Computed values

SCAN predicts that the (001) face of clausthalite (lead selenide) (18.5 Å thick) has an electron affinity of 3.59 eV. Measurements on PbSe (Fm-3m) find an electron affinity of 4.2 eV.
rSCAN predicts that ordered Ge0.2Si0.8 [C2/m] has a computed band gap of 0.79 eV. Measurements on Ge0.2Si0.8 (alloy, amorphous) find an optical gap of 1.62 eV (film, hydrogenated (a-Si1-xGex:H), glow discharge).
LDA gives a sheet of In5GaTe2Se4 an electron effective mass of 0.16 m_e.
PBE+D3(BJ) predicts that ordered Ba0.75Sr0.25FCl [I4mm] has an electron effective mass of 0.60 m_e.
LDA predicts that a sheet of boron arsenide (BAs) [P6_3/mmc] (number of layers: 5) (remark: doubtful) has a work function of 5.19 eV.
PBEsol0 gives neutral Se on the Pb site (next to 3 S and 3 Se) in Pb3SSeTe [P3m1] (periodic cell with 24 atoms) a computed widest gap near the Fermi level of 1.706 eV and a computed gap between filled and empty levels of 1.706 eV.
PBEsol gives ordered W0.5Mo0.5Si2 [C2/m] (remark: doubtful: it includes the strain energy of another functional's geometry) a formation energy of -0.52 eV/atom.
PBEsol gives the (11-20) face of ordered GeS0.5Te0.5 [R3m] (10.0 Å thick) a mean distance to the nearest neighbour of 2.505 Å and a distance between the film's outermost nuclei of 8.172 Å.
PBE0@PBE gives the (11-20) face of Cd2PI [P3m1] (8.7 Å thick) a computed band gap of 2.79 eV.
PBE+D3 predicts that the (100) surface of BaSi [Cmcm] (10.1 Å film) has a work function of 2.76 eV.
PBE gives a neutral Pb vacancy in rock-salt PbTe [Fm-3m] (32-atom cell) (remark: doubtful) a net spin moment of the cell of 0.459 μB and a largest spin moment on one atom of 0.029 μB.
PBEsol gives the (11-20) surface of γ-MoC [P-6m2] (4.4 Å film) a work function of 4.09 eV. Experiment gives MoC (phase not stated) a work function of 3.8 eV.
r2SCAN gives ordered SrZr0.5Ti0.5O3 [I4/m] a volume of 12.9 Å³/atom.
PET-OMat-S (machine-learned potential) gives CrMnAlSb [P21] a shear modulus (Hill average) of 48.55 GPa and a Young's modulus (Hill average) of 127.7 GPa.
r2SCAN predicts that the neutral Cu interstitial in β-magnesium silicide (periodic cell with 24 atoms) has a largest shift of a host atom of 0.025 Å.
PBE predicts that C54 titanium digermanide has a density of states within about 0.2 eV of the Fermi level of 0.352 states/eV per atom.
vdW-DF-cx predicts that the (001) surface of rutile SnO2 [P42/mnm] (4.8 Å film) has an electron affinity of 5.71 eV. Measurements on SnO2 (rutile, P42/mnm) find an electron affinity of 4.5 eV (approximate, from conduction band minimum versus vacuum).
r2SCAN predicts that WTaN2 [P-6m2] has a density of states within about 0.2 eV of the Fermi level of 0.411 states/eV per atom and a mean Fermi velocity of 5.571 10⁵ m/s.
HSE06@PBE predicts that the (11-20) face of Y2SSe2 [P-6m2] (6.6 Å thick) has an ionization potential of 4.22 eV.
LDA gives the (001) face of B33 NiHf [Cmcm] (12.0 Å thick) a computed band gap of 0.00 eV.
r2SCAN+rVV10 predicts that a neutral Mo vacancy defect in ordered W0.5Mo0.5S0.5Se1.5 [P3m1] (24-atom cell, chemical potentials of the pure elements) (remark: doubtful: it includes the strain energy of another functional's geometry) has a formation energy of 5.50 eV.
r2SCAN gives a sheet of Al3Ga2InTe6 (remark: doubtful) an ionization potential of 5.28 eV.
r2SCAN+D3(BJ) gives YTaSe5S [Pm] a volume of 23.2 Å³/atom.
PBE+U gives ZnCo5O8 [F-43m] a computed band gap of 0.00 eV.
HSE06@PBE predicts that the (110) surface of In2Si2O7 [C2/m] (10.4 Å film) has a computed smallest direct gap of 4.283 eV.
LDA predicts that the (0001) face of alpha-bismuth (11.5 Å thick) (remark: doubtful) has a density of states within about 0.2 eV of the Fermi level of 0.101 states/eV per atom.
rVV10 gives a sheet of ZrTiP2Cl2 [Pm] (1 layer) (remark: doubtful) an ionization potential of 6.51 eV.
PBEsol predicts that Re2N [P6_3/mmc] has a lattice constant a of 2.832 Å and a lattice constant c of 9.793 Å. When Re2N (P63/mmc) is measured, a = 2.844, c = 9.796 Å.
PBEsol predicts that the neutral C interstitial in AlCo2Fe3 [P4/mmm] (periodic cell with 24 atoms) (remark: doubtful: the result may have an error that comes from the set-up or the analysis) has a largest spin moment on one atom of 2.466 μB.
PBEsol+D3(BJ) gives the (0001) face of corundum-type indium oxide [R-3c] (7.4 Å thick) an electron affinity of 5.32 eV. When In2O3 (Ia-3) is measured, the electron affinity is 4.5 eV.
HSE06@PBE gives a sheet of InLiBr2I2 [P2/m] (1L) an electron affinity of 4.76 eV.
WC gives a neutral Ga vacancy defect (site 1 of 3) in ordered Ga1.5Al0.5O3 [Cm] (periodic cell with 30 atoms) a computed widest gap near the Fermi level of 2.474 eV and a computed gap between filled and empty levels of 0.000 eV. As measured, Ga1.5Al0.5O3 (alloy, monoclinic beta, C2/m) has a band gap of 5.15 eV (film, XPS energy loss onset).